Q: What does r²SCAN give for ZnNa2O2 [P21/c]?
A: The calculated VBM–CBM gap is 2.09 eV.

Q: What does r²SCAN give for ZnAgLaAs2 [P21/m]?
A: The calculated VBM–CBM gap is 0.44 eV.

Task: estimate the r²SCAN result for Ru3Pt [P-6m2].
Answer: calculated VBM–CBM gap 0.00 eV

Task: estimate the HSE06 result for double perovskite InKCs2F6.
Answer: calculated VBM–CBM gap 7.82 eV

Task: estimate the HSE06 result for Mg2Pt3O8 [R-3m].
Answer: calculated VBM–CBM gap 3.51 eV

Task: estimate the HSE06 result for Cd2Mg2TeSe3 [C2].
Answer: calculated VBM–CBM gap 2.38 eV

Q: What does HSE06 give for CaAs2O6 [P-31m]?
A: The calculated VBM–CBM gap is 5.71 eV.

Task: estimate the HSE06 result for polar corundum gallium ferrite.
Answer: calculated VBM–CBM gap 3.83 eV
In experiments on FeGaO3 (rhombohedral, R3c), the band gap is 2.26 eV (film, nanostructure, UV-vis absorption).

Q: What does HSE06 with spin-orbit coupling give for AlNaTe2 [I4/mcm]?
A: The calculated VBM–CBM gap is 1.91 eV.

Q: What does r²SCAN give for CoFe3Pr2Ge4 [P-4m2] (remark: 4f levels left out)?
A: The calculated VBM–CBM gap is 0.00 eV.

Task: estimate the HSE06 result for TcCu2I6 [P21/c].
Answer: calculated VBM–CBM gap 1.55 eV

Q: What does HSE06 give for beta-cadmium diphosphide?
A: The calculated VBM–CBM gap is 2.14 eV.
When CdP2 (P43212) is measured, the band gap is 2.02 eV (single crystal, 293 K).

Q: What does HSE06 give for NaC2H3N4·2H2O [P-1]?
A: The calculated VBM–CBM gap is 5.63 eV.

Task: estimate the GW (G₀W₀@r²SCAN) result for zinc-blende cadmium sulfide [F-43m].
Answer: calculated VBM–CBM gap 2.31 eV
Experimentally, CdS (F-43m) has a band gap of 2.4 eV (sphalerite).

Q: What does r²SCAN give for Zn4CdS5 [P3m1]?
A: The calculated VBM–CBM gap is 1.97 eV.
In the lab, Zn4CdS5 (alloy, F-43m) shows a band gap of 3.25 eV (film, 190 nm, optical absorption).

Q: What does HSE06 give for BaSi2O2N2 [Pbcn]?
A: The calculated VBM–CBM gap is 4.44 eV.
In the lab, BaSi2O2N2 (phase not stated) shows a band gap of 6.6 eV.

Q: What does r²SCAN give for ZnCa2Ge3 [Fddd]?
A: The calculated VBM–CBM gap is 0.00 eV.

Q: What does G0W0 with spin-orbit coupling give for HfAg2Ba2Se5 [C2/m]?
A: The calculated VBM–CBM gap is 1.15 eV.

Q: What does GW (G₀W₀@HSE06) give for Zn3MgTe4 [I-42m]?
A: The calculated VBM–CBM gap is 2.99 eV.
In the lab, Zn3MgTe4 (alloy, F-43m) shows a band gap of 2.4 eV (UV-vis-NIR transmittance).

Q: What does HSE06 give for CsSbO3 [R-3]?
A: The calculated VBM–CBM gap is 4.39 eV.

Q: What does HSE06 give for InRb2Ge4As7 [Cm]?
A: The calculated VBM–CBM gap is 0.06 eV.

Task: estimate the HSE06 result for monoclinic sodium yttrium chloride.
Answer: calculated VBM–CBM gap 6.68 eV

Task: estimate the r²SCAN+U result for GeMoO2 [P2/c].
Answer: calculated VBM–CBM gap 0.00 eV

Q: What does HSE06 give for BaSiTeO6 [P312]?
A: The calculated VBM–CBM gap is 5.29 eV.